| Compound | Space group | Case | measured | Theory | Remark | Result |
|---|---|---|---|---|---|---|
| MgY4Ga3 | P4/mmm | - | - | r²SCAN-L | - | density of states within about 0.4 eV of the Fermi energy 0.553 states/eV per atom |
| CaMnCl6 | - | nanosheet | - | HISS | - | electron affinity χ 6.15 eV |
| K2AlF6 | - | (10-10) thin film, ~10 Å thick, indexed on the ordered crystal's axes, outermost K replaced by Cs | - | TM | - | density of states within about 0.2 eV of the Fermi energy 1.507 states/eV per atom |
| CaNi2In2 | I4/mmm, tetragonal | neutral Ca_In, supercell size: 25 atoms | - | r2SCAN | - | density of states within about 0.4 eV of the Fermi energy 0.588 states/eV per atom |
| HfPt2S3Se3 | P3m1, trigonal | neutral S_Pt (next to 6 S), 36 atoms per supercell, pure elements as reference | - | rVV10 | - | defect formation enthalpy ΔHf 2.37 eV |
| TbRuGa3 | Pm-3m, cubic | Cu_Ru, 1/6 substitution | - | HSE06 | - | density of states within about 0.4 eV of the Fermi energy 0.291 states/eV per atom; spin polarisation near the Fermi level -0.25 %; total magnetic moment per cell 36.56 Bohr magnetons; maximum atom-resolved spin moment 6.062 Bohr magnetons |
| FeBi2SnO6 | P21/c | (010) surface, 6.0 Å film | - | PBEsol+U | - | theoretical electronic band gap 1.27 eV |
| Ba2GeBi5 | I4mm, tetragonal | neutral V_Bi (12-fold site), supercell size: 32 atoms | - | HSE06 | - | density of states within about 0.4 eV of the Fermi energy 0.414 states/eV per atom |
| Sn3S4Se2 | C2/m, monoclinic | - | - | r²SCAN+D3(BJ) | - | unit-cell edge length a 13.83 Å; b lattice parameter 3.717 Å; lattice parameter c 8.807 Å; density ρ 4.889 g/cm3; mean nearest-neighbor separation 2.591 Å; lattice angle β of the conventional cell 105.5 degrees |
| rubidium copper trichloride(1 0 0) | I4/mmm, tetragonal | film thickness 13.6 Å | - | HISS | - | theoretical electronic band gap 0.54 eV |
| BaMnFeP2(1 0 0) | I-4m2, tetragonal | film thickness 3.8 Å | - | r2SCAN | - | magnetic moment 1.31 μB/atom |
| Sn2Si3 | Cm, monoclinic | As_Sn (site 1 of 4), 1/12 substitution | - | PET-OMAD-S (machine-learned potential) | - | energy of substitution 0.26 eV |
| tetragonal yttrium niobate(0 0 1) | I41/a, tetragonal | film thickness 5.4 Å | bulk YNbO4 (monoclinic fergusonite, C2/c): band gap 4.56 eV (powder, 300 K, diffuse reflectance) | r²SCAN+D3(BJ) | - | theoretical lowest direct bandgap 4.812 eV |
| cerium ditelluride | P4/nmm, tetragonal | neutral V_Te (8-fold site), supercell size: 24 atoms | - | PBEsol | - | spin polarisation near the Fermi level 69.71 %; maximum atom-resolved spin moment 0.754 Bohr magnetons |
| Ti15Te10Br2 | Cm, monoclinic | two solute atoms near each other | - | LDA | doubtful: it includes the strain energy of another functional's geometry | E_int of the pair (< 0 for attraction) -0.016 eV |
| PtGaGe(1 1 0) | F-43m, cubic | film thickness 4.2 Å | - | r2SCAN | - | vacuum work function 4.68 eV |